With PW91, we obtain for monoclinic NbTi2HfN4 (space group P2/m, #10) (pressure: 8 GPa) an average volume per atom of 10 Å³/atom.
With LDA, we obtain for monoclinic Zn3CdSeSTe2 (space group Cm, #8) an average volume per atom of 25 Å³/atom.
With MACE-MPA-0+D3(BJ) (machine-learned potential), we obtain for bulk Janus 3R-MoSSe (uniaxial strain ε = +1% along [11-20]) an average volume per atom of 19 Å³/atom.
Calculations on Cd2PI (space group P3m1) (+1% uniaxial strain along [11-20]) with MACE-MPA-0 (machine-learned potential) yield an average volume per atom of 33 Å³/atom.
Calculations on 6H-silicon carbide ((0001) in-plane biaxial strain of -1%) with MACE-MPA-0 (machine-learned potential) yield an average volume per atom of 10 Å³/atom. Measurements on unstrained SiC (6-layer polytype, P63mc) find a volume of 10.36 Å³/atom (diffraction).
Calculations on wurtzite GaN (space group P63mc) (-1.5% biaxial strain in the (0001) plane) with GFN1-xTB (tight binding) yield an average volume per atom of 13 Å³/atom. Measurements on unstrained GaN (P63mc) find a volume of 11.52 Å³/atom (diffraction).
With PBEsol, we obtain for HfZrO4 (space group P21) an average volume per atom of 12 Å³/atom.
Calculations on hexagonal Ni2In (space group P63/mmc) (at 6 GPa) with PBEsol yield an average volume per atom of 13 Å³/atom. Experimentally, Ni2In (P63/mmc) at ambient pressure has a volume of 13.56 Å³/atom (diffraction).
With PBE, we obtain for HfSn3Se8 (space group P1) an average volume per atom of 27 Å³/atom.
With PET-OMat-S (machine-learned potential), we obtain for tetragonal SnCd8SiGe2 (space group I4/mmm, #139) an average volume per atom of 25 Å³/atom.
With EAM (force field), we obtain for orthorhombic Al4Ni2W3 (space group C222, #21) an average volume per atom of 16 Å³/atom.
With PBEsol, we obtain for rhombohedral aluminum selenide (space group R3, #146) ((0001) in-plane biaxial strain of +0.75%) an average volume per atom of 25 Å³/atom. When unstrained Al2Se3 (Cc) is measured, the volume is 24.63 Å³/atom (diffraction).